First-principles data

| formula | space group | system | theory | remark | result | experiment |
|---|---|---|---|---|---|---|
| hexagonal close-packed Mg | - | - | RPBE | the same as without the splitting, since it has no polar mode | highest zone-center phonon frequency with LO-TO splitting 243 cm⁻¹ | - |
| Na2W2O7 | Cmce | - | RPBE | of the electrons alone, at long wavelengths | refractive index n 1.74; refractive index anisotropy (Δn) 0.227 | - |
| CoTiO3 | R-3 | - | RPBE | the highest polar mode's | transverse optical phonon frequency at the Γ point 621 cm⁻¹ | - |
| GdFe3(BO3)4 | R32 | - | r²SCAN | - | single-crystal elastic constant C33 212 GPa; single-crystal elastic constant C44 48.4 GPa; single-crystal elastic constant C66 71.3 GPa | - |
| CsGeB3O7 | Pna21 | - | PBE0 | - | volume 14 Å3/atom | volume 13.69 Å³/atom (293 K, diffraction) |
| α-GeSe | Pnma | - | PBEsol | - | E_f -0.2 eV/atom | formation enthalpy -50.3 kJ/mol (298.15 K, fluorine combustion calorimetry) |
| Heusler Pd2HfGa | - | - | HSE06 | - | volume 16 Å3/atom | - |
| gamma-Si3N4 | Fd-3m | on the r2SCAN structure | G0W0 from r2SCAN | - | theoretical minimum vertical gap between the valence and conduction bands 5.51 eV | band gap 4.8 eV (c (cubic)) |
| rock-salt BaS | Fm-3m | at the r2SCAN+rVV10 geometry | QSGW | - | theoretical band gap 4.6 eV | band gap 3.8 eV (rock salt, indirect) |
| defect stannite HgIn2Te4 | - | - | rev-vdW-DF2 | - | volume 35 Å3/atom | HgIn2Te4 (I-4): volume 33.81 Å³/atom (diffraction) |
| h-HoMnO3 | - | - | optB86b-vdW | 4f moments left out | spin magnetic moment of Mn 3.04 Bohr magnetons | ordered moment 3.5 μB (hexagonal YMnO3 type, for Mn, neutron diffraction) |
| SrHI3O9 | P2_1/c | - | HSE06, corrected for spin-orbit coupling | - | theoretical minimum vertical gap between the valence and conduction bands 4.70 eV | - |